Calculated properties

According to PBEsol, CrFeSi2 (P21) (-1.5% uniaxial deformation along [100]) has an a-axis length of 4.426 Å, a b-axis length of 4.472 Å, a lattice parameter c of 4.515 Å, a mass per unit volume of 6.096 g/cm3, a mean distance to the closest neighbouring atom of 2.269 Å and a d_min(Si–first shell) of 2.231 Å. At the LDA level, orthorhombic dicobalt silicide (spin-polarized, FM) shows a net magnetic moment μ of 0.2 μ_B/atom. According to SevenNet-l3i5 (machine-learned potential), Al2Mo (P-3m1) (remark: without LO-TO splitting) has a highest Γ-point phonon frequency of 334 cm^-1. At the PET-OMAD-S+D3(BJ) (machine-learned potential) level, ordered Sn1.5Ge0.5SiN4 (Pm) shows a formation energy of -0.3 eV atom⁻¹. At the r²SCAN level, ordered SnSe0.5Te0.5 (Cm) (with the lattice vectors of Ge2SeTe) shows a computed VBM–CBM gap of 0.0 eV. According to MACE-MPA-0 (machine-learned potential), NbCrN2 (P4/mmm) (remark: without LO-TO splitting) has a highest Γ-point phonon frequency of 445 cm^-1. According to PBEsol, aluminium antimonide (Cmcm) has a largest Sb–ligand distance in the first coordination shell of 2.846 Å. According to PBEsol, MnP-type iron(III) phosphide has an atomic volume of 11 Å3/atom. As measured, FeP (Pnma) has a volume of 11.80 Å³/atom (diffraction). At the LAK level, Al4CuRu (Cmmm) ((100) biaxial strain, ε = -0.5%) shows a density of electronic states g(E) within roughly 0.2 eV on either side of the Fermi level of 0.289 states/eV per atom. At the PET-OMat-S (machine-learned potential) level, PtTiSi2 (Pmma) (remark: doubtful: it relaxed to a cell whose proportions differ from the given one's by over 8%) shows an atomic volume of 14 Å3/atom. At the SevenNet-l3i5 (machine-learned potential) level, Al2LuLaO6 (P-3m1) shows a lowest Γ-point phonon frequency excluding acoustic modes (imaginary reported as negative) of 84.23 cm^-1. At the PBE level, BiSnCuAu (P3m1) shows a formation energy of 0.0 eV atom⁻¹.